| Formula | Symmetry | Case | Functional | Remark | Result | experiment |
|---|---|---|---|---|---|---|
| In2Ga3AlSb6 (indium gallium aluminum antimonide) | Pmm2 | ε_biax = -2.4% in the (100) plane | PBEsol | - | lattice constant a 4.510 Å; lattice constant b 12.98 Å; lattice constant c 6.109 Å; density 5.555 g/cm³; mean distance to the nearest neighbour 2.653 Å; shortest distance from In to its first shell of neighbours 2.764 Å | - |
| CaCdSi2O6 | C2/c | - | SevenNet-0 (machine-learned potential) | - | bulk modulus 91 GPa | - |
| Hf2ZrCN2 | I4/mmm | ε_biax = -0.8% in the (001) plane | PET-MAD-S 1.6 (machine-learned potential) | - | volume 12.0 Å³/atom | - |
| VTa5C6 (vanadium tantalum carbide) | P-3m1 | lattice parameters set to ZrTa5C6 values | r2SCAN | - | density of states within about 0.4 eV of the Fermi level 0.371 states/eV per atom | - |
| tetragonal rutile SnO2 | - | ε_biax = +2% in the (001) plane | MACE-MPA-0+D3(BJ) (machine-learned potential) | - | energy relative to the unstrained cell 8.218 meV/atom; mean in-plane stress, positive in tension 5.204 GPa | - |
| Au3Cd3AlAs (gold cadmium aluminum arsenide) | Pmm2 | - | SevenNet-0 (machine-learned potential) | without LO-TO splitting | top optical phonon 249 cm-1 | - |
| TaNbN (tantalum niobium nitride) | P4/nmm | ε_biax = +1% in the (110) plane | PBE | - | computed band gap 0.00 eV | - |
| Zn5HgTe6 (zinc mercury telluride) | P3m1 | - | HSE06@PBE | - | computed band gap 1.52 eV | - |
| CdCr2S4 thiospinel | - | ε_biax = -0.5% in the (001) plane | r2SCAN | - | largest spin moment on one atom 2.800 μB; energy relative to the unstrained cell 0.306 meV/atom; mean in-plane stress, positive in tension -0.506 GPa | unstrained CdCr2S4 (normal cubic spinel, Fd-3m): ordered moment 3 μB (single crystal, for Cr, 2 K, SQUID magnetometry) |
| Sr2ScTaO6 (strontium scandium tantalum oxide) | Pmm2 | - | WC | - | mean electron mass 0.43 m_e | - |
| Sc2Zn2CP2 | P-6m2 | ε_biax = -2.4% in the (0001) plane | PW91 | - | density of states at the Fermi level 0.186 states/eV per atom | - |
| 10H-ZnS | - | - | HSEsol | - | computed smallest direct gap 3.107 eV | ZnS (zincblende, F-43m): band gap 3.8 eV (direct) |